Compound; Symmetry; Case; Functional; Remark; Maximum zone-center phonon frequency (no LO-TO splitting) [cm⁻¹]; observed
Zn3Hg3S2Se4; P3m1; -; Stillinger-Weber (force field); without LO-TO splitting; 407; -
Ga3W2Ti; Cmmm; -; PBEsol; without LO-TO splitting; 294; -
Ni4N3; I4/mmm; -; SevenNet-l3i5 (machine-learned potential); without LO-TO splitting; 393; -
Mo3Ru7; P-6m2; -; PET-OMat-S (machine-learned potential); without LO-TO splitting; 222; -
AlMo4; I4/m; -; HSE06; without LO-TO splitting; 329; -
CoHf5; Cmmm; -; PET-OMat-S (machine-learned potential); without LO-TO splitting; 184; -
Fe3Pt2Ni5; P4/mmm; -; SevenNet-l3i5 (machine-learned potential); without LO-TO splitting; 326; -
In2Ni2Cu; P-3m1; -; MACE-MPA-0 (machine-learned potential); without LO-TO splitting; 202; -
ZrMnNi6; P4/mmm; -; PBEsol; without LO-TO splitting; 276; -
Sn3Pb3S2Se4; P-3m1; -; r2SCAN; without LO-TO splitting; 228; -
Ti2TaSi3C6; P3m1; -; PET-OMat-S (machine-learned potential); without LO-TO splitting; 776; -
CdCa2O3; Immm; -; PBEsol; without LO-TO splitting; 410; -
Ni2VSi; Pmc21; -; MACE-MPA-0 (machine-learned potential); "doubtful: it relaxed to a cell whose proportions differ from the given one's by over 8%; without LO-TO splitting"; 298; -
InPd6La2; P-3m1; -; HSE06; without LO-TO splitting; 228; -
SiH8; I-4m2; at 0.5 GPa; PET-OMAD-S+D3(BJ) (machine-learned potential); without LO-TO splitting; 4084; -
H5AsCl2; Imm2; -; HSE06+D3(BJ); without LO-TO splitting; 2231; -
C3H3BrN2Se3; P21/m; -; rVV10; without LO-TO splitting; 3068; -
AlW2ZrC2; P63/mmc; -; PET-OMat-S (machine-learned potential); without LO-TO splitting; 600; -
C6H4S4; P21/c; -; r²SCAN+D3(BJ); without LO-TO splitting; 3225; -
CoAg2; I4/mmm; -; EAM (force field); without LO-TO splitting; 212; -
Mo5Mn4Ti; P4/mmm; -; PBEsol; without LO-TO splitting; 293; -
AlIn2Mn5; I4/mmm; -; r2SCAN; "doubtful: it relaxed to a cell whose proportions differ from the given one's by over 8%; without LO-TO splitting"; 258; -
zinc blende ZnSe; F-43m; -; MACE-MPA-0+D3(BJ) (machine-learned potential); without LO-TO splitting; 205; highest zone-centre phonon = 207 cm⁻¹ (zincblende, Raman scattering)
Ta2W5; C2/m; -; SevenNet-0 (machine-learned potential); without LO-TO splitting; 165; -
AlInZn3Se6; R3; -; PBEsol; without LO-TO splitting; 354; -
ScYCS; P63mc; -; PBEsol; without LO-TO splitting; 568; -
IrCo3Na4Te8; R-3m; -; SevenNet-l3i5 (machine-learned potential); without LO-TO splitting; 216; -
InRbAsH; P63mc; -; LDA; without LO-TO splitting; 1527; -
Ag5Ti2; I4/mmm; -; PBEsol; without LO-TO splitting; 301; -
TlKBr2; R-3m; -; SOGGA11-X; without LO-TO splitting; 122; -
Mn3B; Pnma; -; MACE-MPA-0 (machine-learned potential); without LO-TO splitting; 560; -
ZrHfC2; P4/mmm; -; r2SCAN; without LO-TO splitting; 569; -